First-principles data

Within DFT-LDA, a sheet of β-GaS (P63/mmc) (1 layer) is found to have an E_vac − E_VBM of 6.31 eV. When GaS (P63/mmc) is measured, the ionisation energy is 6.5 eV (ultraviolet photoemission in ultrahigh vacuum). Within PW91, the Ge₅Si (010) surface (Imm2, #44) (6.1 Å layer with hydrogen surface passivation) is found to have an E_vac − E_VBM of 4.70 eV. Within RPBE, the beta-Si₃N₄ (0001) surface (P6₃/m, #176) (7.2 Å thick) is found to have an E_vac − E_VBM of 5.57 eV. A sheet of Si₄SeS₇ was studied in GGA-PBE (remark: doubtful), where its E_vac − E_VBM equals 6.42 eV. Within HSE06@PBE, the (11-20) surface of InAlPSb (R3m) (6.5 Å film) is found to have an E_vac − E_VBM of 5.44 eV. the wurtzite AlN (101̄0) surface (P6₃mc, #186) (8.1 Å thick) was studied in GGA-PBEsol, where its E_vac − E_VBM equals 5.71 eV. When AlN (P63mc) is measured, the ionisation energy is 9.5 eV (air-exposed epitaxial film, unchanged after sputter and anneal, synchrotron ARUPS). A (11-20) film of CdSiP₂ (slab thickness of about 8 Å, indexed in the ordered cell, P atoms nearest the surface replaced with As) was studied in GGA-PBE, where its E_vac − E_VBM equals 5.00 eV. The (001) surface of Ge2Si (C2/c) (12.9 Å film, hydrogen-capped) was studied in HSE06@PBE, where its E_vac − E_VBM equals 4.80 eV. Within MS2, a sheet of Tl₄H₃F (remark: doubtful) is found to have an E_vac − E_VBM of 4.66 eV. The (001) surface of monoclinic HfO2 (P21/c) (10.3 Å film) was studied in HSE06@PBE, where its E_vac − E_VBM equals 8.33 eV. the ScAlN₂ (112̄0) surface (P3m1, #156) (10.0 Å thick) was studied in vdW-DF-C09, where its E_vac − E_VBM equals 4.21 eV. Within vdW-DF2, a sheet of Ti4N4Cl3Br (Fmm2) (1 layer) (remark: doubtful) is found to have an E_vac − E_VBM of 6.84 eV.